Computed values

compound, symmetry, method, remark, result, measured
Co5Al6, Immm, TM, doubtful: it includes the strain energy of another functional's geometry, E_f -0.52 eV atom⁻¹, -
copper gallium oxide (CuGaO2), C2, PBEsol, doubtful: a label or description may not fit the structure that was computed, atomic volume 11.6 A^3/atom, CuGaO2 (R-3m): volume 11.32 Å³/atom (diffraction)